First-principles data

Crystal, Space group, Method, Remark, Energy of formation [eV/atom], observed
CoRu2O4, No. 227, PBEsol, doubtful, -0.7, -
cubic perovskite LaScO3, Pm-3m, PBE, -, -3.3, -
Zn2Ga2Se5, No. 164, PBE+D3(BJ), -, -0.4, -
CaRu2PAs, No. 107, LDA, doubtful: it includes the strain energy of another functional's geometry, -0.8, -
PbSiCSn, No. 160, PET-OMat-S (machine-learned potential), doubtful: it includes the strain energy of another functional's geometry, 0.5, -
Mo3C2, No. 194, AM05, doubtful: it includes the strain energy of another functional's geometry, 0.1, "Mo3C2 (phase not stated): formation enthalpy -64 kJ/mol, or -0.133 eV/atom"
ordered W0.75Mo0.25Se2, No. 25, PBE+D3(BJ), -, -0.6, -
SrCa2F6, No. 164, revPBE+D3(BJ), -, -3.9, -
ScIrPd, No. 74, PBE, -, -0.6, -
Mg2Ni, No. 225, LDA, -, 0.1, Mg2Ni (P6222): formation enthalpy -51.9 kJ/mol
h-WO3, No. 191, PBE, doubtful: it includes the strain energy of another functional's geometry, -2.2, WO3 (P21/c): formation enthalpy -842.9 kJ/mol
TiCu, No. 194, MACE-MPA-0 (machine-learned potential), -, 0.3, "TiCu (P4/nmm): formation enthalpy -22.2 kJ/mol (powder, calorimetry)"